With PBE, we obtain for ClNPb$_{2}$ in R-3m a volume of 23.2 Å³/atom.
In experiments on unstrained GeS0.5Se0.5 (alloy, Pnma), the smallest direct gap is 1.38 eV (polarised absorption and photoreflectance). With HSE06@PBE, we obtain for ordered GeS$_{0.5}$Se$_{0.5}$ in P2$_{1}$/m (+2.4% biaxial strain in the (001) plane) a calculated smallest direct gap of 1.726 eV.
Experimentally, S (Fddd) has a volume of 25.76 Å³/atom (298 K, diffraction). With PET-OMat-S (machine-learned potential), we obtain for S in P3121 a volume of 34.5 Å³/atom.
Calculations on Ge$_{4}$PbS$_{5}$ in I4/mmm with LDA yield a calculated band gap of 0.00 eV.
Calculations on GaAl3Sb2As2 in Pm (+2% uniaxial strain along [010]) with HSE06@PBE yield a calculated band gap of 0.91 eV.
With PBEsol, we obtain for rutile titanium(IV) oxide in P4$_{2}$/mnm (+3% shear strain between [001] and [100]) (remark: doubtful) a lowest optical phonon at the zone centre (negative if imaginary) of 31.50 cm⁻¹.
Calculations on Cd$_{4}$HgS$_{2}$Te$_{3}$ in Cm (+2% biaxial strain in the (100) plane, other dimensions held) with HSE06@PBE yield a calculated smallest direct gap of 0.692 eV.
When Ga (Cmce) is measured, the volume is 19.59 Å³/atom (diffraction). With LDA, we obtain for elemental gallium-I a volume of 18.5 Å³/atom.
With LDA, we obtain for SrCaTi$_{2}$O$_{6}$ (strontium calcium titanium oxide) in I-42m (remark: doubtful) a hole mass (harmonic mean over directions) of 1.806 m_e.
Calculations on 2H-germanium with GFN1-xTB (tight binding) yield a lowest optical phonon at the zone centre (negative if imaginary) of 48.71 cm⁻¹.
With PBE+U, we obtain for F$_{6}$OSr$_{2}$V in Cc a lattice constant a of 11.14 Å, a lattice constant b of 8.872 Å, a lattice constant c of 6.943 Å and a β of the conventional cell of 125.1 °.
Calculations on GePbS$_{2}$ in Pmc2$_{1}$ (-0.5% uniaxial strain along [100]) with optB88-vdW yield a hole mass (harmonic mean over directions) of 0.639 m_e, an energy relative to the unstrained cell of 0.090 meV/atom and a uniaxial stress, positive in tension of -0.229 GPa.